Calculated properties

[PET-OMAD-S (machine-learned potential)] TiVN₂ (R3̄m, No. 166): volume = 8.8 Å³ per atom
[DFT (PBEsol)] MgZrPt₄Ga₂ (Amm2, No. 38), under biaxial strain of +2% in the (001) plane: volume = 16.4 Å³ per atom
[DFT (PBEsol)] Na2SnBrI3 (I4mm): volume = 42.2 Å³ per atom
[r2SCAN+D3(BJ)] HfSnSe₄ (P3̄m1, No. 164), under biaxial strain of -1% in the (0001) plane: volume = 25.4 Å³ per atom
[CHGNet 0.3.0 (machine-learned potential)] tetragonal LaVO4 (I41/amd), +0.75% biaxial strain in the (001) plane: volume = 15.7 Å³ per atom [lab value: unstrained LaVO4 (P21/c): volume 13.90 Å³/atom (293 K, diffraction)]
[PET-OMAD-S (machine-learned potential)] Pt₄In₃Ga (I4/mmm, No. 139): volume = 16.8 Å³ per atom
[r2SCAN+rVV10] VNiSi3 (Cmmm): volume = 14.1 Å³ per atom
[DFT (r2SCAN)] NbGe (Immm, No. 71): volume = 17.6 Å³ per atom
[DFT (PBEsol)] Ti₄MoGeSi₂ (Imm2, No. 44), under biaxial strain of +1.2% in the (001) plane: volume = 14.9 Å³ per atom
[DFT (r2SCAN)] Cu2GeSe3 (Cc), +1% uniaxial strain along [100]: volume = 21.6 Å³ per atom [lab value: unstrained Cu2GeSe3 (Cc): volume 21.48 Å³/atom (293 K, diffraction)]
[vdW-DF2] Mg₂SnSiN₄ (I4̄, No. 82), under biaxial strain of -4.5% in the (001) plane: volume = 12.3 Å³ per atom
[PET-OMat-S (machine-learned potential)] Sr₃Ga (P4/mmm, No. 123): volume = 42.0 Å³ per atom
[DFT (PBEsol)] NaLaTi₂O₆ (P4/mmm, No. 123), under 2.5 GPa: volume = 11.4 Å³ per atom
[rev-vdW-DF2] Sn₂S₃Te (P3m1, No. 156): volume = 25.2 Å³ per atom
[DFT (PBEsol)] Mo₂Ru₃ (P3m1, No. 156), under 12 GPa: volume = 13.6 Å³ per atom
[SOGGA] Chevrel-phase Mo₃S₄, under 6 GPa: volume = 17.2 Å³ per atom [lab value: Mo3S4 (R-3) at ambient pressure: volume 18.99 Å³/atom (diffraction)]
[PET-OMat-S (machine-learned potential)] PbSn₂S₃ (P3̄m1, No. 164): volume = 25.7 Å³ per atom
[WC] antifluorite Rb₂O (Fm3̄m, No. 225), under 1 GPa: volume = 24.1 Å³ per atom [lab value: Rb2O (Fm-3m) at ambient pressure: volume 25.52 Å³/atom (diffraction)]
[DFT (r2SCAN)] MnCo₄Te₆ (R3̄, No. 148), under biaxial strain of -1% in the (0001) plane (remark: not the ground state; doubtful): volume = 20.5 Å³ per atom
[rev-vdW-DF2] HfPtS4 (P1): volume = 20.6 Å³ per atom
[DFT (r2SCAN)] CaGeSe₂ (Fd3̄m, No. 227): volume = 24.6 Å³ per atom
[DFT (r2SCAN)] CaPb₂O₅ (C2/c, No. 15): volume = 15.5 Å³ per atom
[EAM (force field)] TaTi₅ (P6/mmm, No. 191): volume = 18.1 Å³ per atom
[GFN1-xTB (tight binding)] B₂Al₅P₇ (R3m, No. 160), under 8 GPa: volume = 17.4 Å³ per atom